{"compound": "trigonal Ba1 Ni1 O6 Te1", "space_group": "P312", "system": "no spin", "method": "r2SCAN+rVV10", "volume per atom [Å^3/atom]": 14.2}
{"compound": "MgRh3Te6", "space_group": "R-3", "method": "r²SCAN", "volume per atom [Å^3/atom]": 24.6}
{"compound": "(1 0 0)-oriented monoclinic Ge2 Pb1 Rh3 surface", "space_group": "P21/c", "method": "RPBE", "ΔE_H (RPBE) [eV]": -0.12, "RPBE E_ad(CH3) [eV]": 1.19, "RPBE-calculated ΔE_ads(H) − ΔE_ads(CH3) [eV]": -1.30}
{"compound": "Te–Sn in Si (thickness 4 µm, doping 1E15 cm-3)", "method": "VASP (PBE, full mesh)", "first level above the valence band edge [eV]": 0.551, "E_CBM − E(last level) [eV]": 0.334, "decimal logarithm of the dark-current density J_d [A/cm²]": -17.4}
{"compound": "GaAs, doped with 10^20.55 cm⁻³ Be, grown at 950 °C with anion share 0.75 and 10^−1 bar of hydrogen, annealed at 550 °C", "method": "VASP (PBEsol with hybrid band edges)", "log₁₀ of the hole density in cm⁻³": 20.32, "acceptor level E_A [eV]": 0.0202, "supersaturation in energy terms [eV]": 0.0370}
{"compound": "(0 1 0)-oriented orthorhombic Cd1 Pt3 surface", "space_group": "Cmmm", "method": "PBE", "E_surf [J/m²]": 1.29}
{"compound": "triclinic I16 Pb7 Pd1", "space_group": "P-1", "system": "no spin", "method": "rev-vdW-DF2", "volume per atom [Å^3/atom]": 41.5}
{"compound": "SiC: 4H-SiC with 1 C, 1 O and 1 P added, in charge state −1, structure b5d0fc", "method": "Our DFT code (PBEsol)", "energy relative to the starting structure [eV]": -6.68}
{"compound": "Ru(0001)-supported Pd3Ag overlayer (strain −1%)", "method": "VASP (RPBE)", "centre of gravity of the d band [eV]": -2.11, "minimum exchange energy with the second layer [eV]": 1.51, "OH adsorption energy minus the scaling prediction [eV]": -0.03, "overpotential for O₂ reduction [V]": 0.755}
{"compound": "monoclinic O4 Tl2 Zn3", "space_group": "C2/c", "method": "r2SCAN+rVV10", "volume per atom [Å^3/atom]": 15.1}
{"compound": "(0001)-oriented rhombohedral Cs2 Hg4 Pd3 Tl1 surface", "space_group": "R-3m", "method": "r²SCAN", "E_surf [J/m²]": 0.07}
{"compound": "rhombohedral N1 O2 Sc1 Zn2", "space_group": "R3m", "method": "HSE06+D3", "net magnetic moment μ [Bohr magnetons per atom]": 0.00}
{"compound": "tetragonal In", "space_group": "I4/mmm", "method": "PBE", "volume per atom [Å^3/atom]": 27.5, "measured": "volume 26.02 Å³/atom (diffraction)"}
{"compound": "cubic Pd3 Sr1", "space_group": "Pm-3m", "system": "interstitial B atom (B(i))", "method": "r²SCAN", "binding energy of an extra boron atom to the host lattice [eV]": 2.36, "ΔV on adding one B atom [Å^3]": 4.9, "total magnetic moment of the cell with one extra B atom relative to the pristine cell [μ_B]": 0.00}
{"compound": "(10-11)-oriented rhombohedral Mo6 Pb1 S8 surface", "space_group": "R-3", "method": "r²SCAN", "E_surf [J/m²]": 0.45}
{"compound": "BAs with 10% BP, doped with 10^18.75 cm⁻³ Be, grown at 900 °C with anion share 0.25 and 10^−3 bar of hydrogen, annealed at 575 °C", "method": "HSE (25% exact exchange, 33% in cubic BN) defect energies in mass action", "log₁₀ of the hole density in cm⁻³": 18.73, "supersaturation in energy terms [eV]": -0.118}
{"compound": "TiC electrode on a bilayer dielectric of 1.8-nm-thick HfO2 and 0.7-nm-thick SiO2 with 2 carbon atom(s) in the oxygen plane and 4 aluminum atom(s) in the contact plane", "method": "Our DFT code (LDA)", "V_th [V]": -0.670, "log10 gate leakage [A/cm²]": 0.253, "channel carrier density n_s [10¹²/cm²]": 22.8, "effective workfunction [eV]": 3.53, "work per unit area to separate the interface into two free surfaces [J/m²]": 6.42}
{"compound": "(1 1 0)-oriented rutile SnO2 surface", "space_group": "P42/mnm", "method": "r2SCAN+rVV10", "ionisation energy I at the semilocal level [eV]": 8.28, "electron affinity at the semilocal level [eV]": 6.47, "measured": "SnO2 (P42/mnm): electron affinity 4.8 eV; SnO2 (rutile, P42/mnm): ionisation energy 8.5 eV"}
{"compound": "trigonal As3 K1 Pa2", "space_group": "P-3m1", "method": "PBE", "volume per atom [Å^3/atom]": 28.0}
{"compound": "tetragonal B2 Pt2 Xe1", "space_group": "I4/mmm", "system": "no spin", "method": "r2SCAN+rVV10", "E_form [eV atom⁻¹]": 0.34}
{"compound": "orthorhombic Np1 Sb2", "space_group": "Cmce", "method": "r²SCAN", "volume per atom [Å^3/atom]": 28.8}
{"compound": "orthorhombic Nd1 Ni1 Sn2", "space_group": "Cmcm", "method": "r²SCAN", "calculated density [g/cm3]": 8.01, "energy relative to the most stable decomposition products [meV/atom]": -9, "total DOS at the Fermi energy [per eV per atom]": 0.43}
{"compound": "cubic Cu4 Pd1", "space_group": "P213", "method": "PBE", "calculated density [g/cm3]": 9.05, "energy relative to the most stable decomposition products [meV/atom]": 94, "atomization energy per atom [eV atom⁻¹]": 3.55, "total DOS at the Fermi energy [per eV per atom]": 0.29}
{"compound": "hexagonal Dy1 P1 Pt1", "space_group": "P-6m2", "method": "r²SCAN", "E_form [eV atom⁻¹]": -1.53}
{"compound": "WIr", "space_group": "P4/mmm", "system": "(101) surface", "method": "PBE", "work function φ [eV]": 5.19}
{"compound": "rhombohedral Na1 Sc1 Te4 Zr1", "space_group": "R3m", "method": "r2SCAN+rVV10", "calculated density [g/cm3]": 5.43, "energy relative to the most stable decomposition products [meV/atom]": 68, "atomization energy per atom [eV atom⁻¹]": 4.24, "total DOS at the Fermi energy [per eV per atom]": 0.28}
{"compound": "rhombohedral F12 Sb2 Zn1", "space_group": "R-3", "method": "r2SCAN+rVV10", "net magnetic moment μ [Bohr magnetons per atom]": 0.00}
{"compound": "ReO3-type ScF3", "method": "r2SCAN+rVV10", "E_form [eV atom⁻¹]": -4.27, "measured": "formation enthalpy -1629.2 kJ/mol (298 K)"}
{"compound": "rhombohedral Al1 O3 Sc1", "space_group": "R3c", "method": "r²SCAN", "net magnetic moment μ [Bohr magnetons per atom]": 0.00}
{"compound": "tetragonal Br1 N1 Th1", "space_group": "P4/nmm", "method": "r2SCAN+D4", "net magnetic moment μ [Bohr magnetons per atom]": 0.00}
{"compound": "orthorhombic Br1 I1 Se2 Tl6", "space_group": "Pmn21", "method": "r²SCAN", "ε_elec from r2SCAN": 9.66}
{"compound": "N1 Ti1", "method": "r²SCAN", "K [GPa]": 298, "G-modulus [GPa]": 202, "Young's modulus [GPa]": 495, "measured": "bulk modulus 318 GPa (rock-salt), shear modulus 192 GPa (cubic), Young's modulus 350 GPa"}